Calculated properties

We ran WC on tetragonal CaH₂ [#136] and found that its calculated smallest direct gap is 2.703 eV. We ran GW (G0W0@PBEsol) on YGaAs2 [P3m1] (at 4 GPa) and found that its calculated smallest direct gap is 1.182 eV. When rutile (TiO₂) ((001) in-plane biaxial strain of +2.4%, no out-of-plane cell relaxation) is calculated with DFT (PBEsol), the calculated smallest direct gap is 1.862 eV. In experiments on unstrained TiO2 (rutile, P42/mnm), the smallest direct gap is 3.2 eV. We ran PBE0 on ZnTe [F-43m] (+2.4% biaxial strain in the (001) plane, other dimensions held) and found that its calculated smallest direct gap is 2.221 eV. In experiments on unstrained ZnTe (F-43m), the band gap is 2.26 eV (bulk). We ran WC on rhombohedral Rb₂LiLuCl₆ [#166] (keeping the Cs₂LiLuCl₆ lattice) and found that its calculated smallest direct gap is 5.107 eV. When tetragonal KLaHf₂O₆ [#121] is calculated with r2SCANh, the calculated smallest direct gap is 5.453 eV. When tetragonal Y₈O₈STe₃ [#123] (pressurized to 4 GPa) is calculated with PBE0@PBE, the calculated smallest direct gap is 3.425 eV. We ran HSEsol on Li2H6SeSO10 [P1] (+0.8% biaxial strain in the (010) plane) and found that its calculated smallest direct gap is 6.053 eV. When trigonal Y₃C₂I [#164] is calculated with HSE06@PBE (remark: doubtful: the step to a band edge, which was taken from another method's bands, may not hold here), the calculated smallest direct gap is 1.101 eV. We ran r2SCAN0 on PbO [Pmn21] and found that its calculated smallest direct gap is 3.647 eV. In the lab, PbO (P4/nmm) shows a smallest direct gap of 2.84 eV (300 K, optical absorption). When SiGe7 [Amm2] (+1.2% shear strain between [100] and [010]) is calculated with DFT-LDA, the calculated smallest direct gap is 0.308 eV. We ran PBE0 on tetragonal RbScF₄ [#127] (keeping the RbAlF₄ lattice) and found that its calculated smallest direct gap is 9.708 eV. We ran DFT (PBE) on 2H-ScCuO2 [P63/mmc] (-1.6% biaxial strain in the (0001) plane) and found that its calculated smallest direct gap is 2.338 eV. When unstrained ScCuO2 (3-layer polytype, R-3m) is measured, the optical gap is 3.88 eV (powder, UV-vis absorption spectra). We ran mBJ on monoclinic ordered Sn₀.₅Si₀.₅O₂ [#14] (pressurized to 4 GPa) and found that its calculated smallest direct gap is 3.745 eV. When Zr3Ni3Sb4 [I-43d] (at 5 GPa) is calculated with HSEsol, the calculated smallest direct gap is 0.967 eV. We ran HSE06@PBE on monoclinic ordered Ge₀.₅Si₀.₅O₂ [#3] ([001] axis strained uniaxially by -0.5%) and found that its calculated smallest direct gap is 6.425 eV. We ran DFT-LDA on rhombohedral Y₂Sc₂AlN₅ [#160] (remark: doubtful: the gap is so narrow that the bands may be crossed or inverted) and found that its calculated smallest direct gap is 0.891 eV. When orthorhombic ordered TiNI₀.₅Br₀.₅ [#25] is calculated with PBEsol+U (remark: doubtful: the gap is so narrow that the bands may be crossed or inverted), the calculated smallest direct gap is 0.049 eV. We ran HSE06 hybrid DFT on a 2D slab of Zn₂PBr and found that its calculated smallest direct gap is 1.233 eV. When tetragonal ZnSnO₂ [#99] is calculated with PBE0@PBE, the calculated smallest direct gap is 3.075 eV. We ran PBE+U on orthorhombic ordered Ba₀.₅Sr₀.₅ZrO₃ [#25] and found that its calculated smallest direct gap is 3.532 eV. When monoclinic ordered Hf₀.₅Ti₀.₅O₂ [#11] is calculated with GLLB-SC, the calculated smallest direct gap is 4.936 eV. When orthorhombic YSc₂In₂N₅ [#44] (biaxial ε_∥ = +1.6%, (001) plane) is calculated with DFT (PBEsol), the calculated smallest direct gap is 1.413 eV. When hexagonal ordered In₀.₇₅Ga₀.₂₅N [#186] (biaxial ε_∥ = +2%, (101̄0) plane) is calculated with revPBE (remark: doubtful: the gap is so narrow that the bands may be crossed or inverted), the calculated smallest direct gap is 0.070 eV. When rhombohedral YAl₃O₆ [#148] is calculated with r2SCAN+rVV10, the calculated smallest direct gap is 5.603 eV. We ran WC on trigonal Ga₂AlSb₃ [#156] and found that its calculated smallest direct gap is 0.218 eV. When orthorhombic BaBiO₂Cl [#63] (biaxial ε_∥ = +1%, (001) plane) is calculated with DFT-LDA, the calculated smallest direct gap is 3.289 eV. Experimentally, unstrained BaBiO2Cl (Cmcm) has a band gap of 3.71 eV (powder, UV-vis diffuse reflectance). When Mg3SSe2 [I-4m2] is calculated with PBE0@PBE, the calculated smallest direct gap is 4.433 eV. When a sheet of HfS2 (+1% uniaxial strain along a shortest lattice vector) is calculated with RPBE, the calculated smallest direct gap is 2.085 eV. When double perovskite Ba₂LuNbO₆ is calculated with HSE06@PBE, the calculated smallest direct gap is 4.831 eV. We ran GW (G0W0@PBE) on cubic ordered Sc₀.₇₅Al₀.₂₅N [#215] ([110] axis strained uniaxially by -0.75%) and found that its calculated smallest direct gap is 3.491 eV. When monoclinic TiSi₂O₆ [#5] is calculated with PBE+U, the calculated smallest direct gap is 4.518 eV.